DFT results

| compound | space group | system | theory | volume [Å³/atom] | experiment |
|---|---|---|---|---|---|
| CCaFO3Rb | P-6m2 | - | GGA-PBEsol | 15 | CCaFO3Rb (P-62m): volume = 15.51 Å³/atom (293 K, diffraction) |
| SrCuSi3 | I4mm | - | OFR2 | 18 | - |
| Ba3LaO4 | C2/m | - | WC | 19 | - |
| L12 FePd3 | - | pressure: 5 GPa | GGA-PBEsol | 14 | - |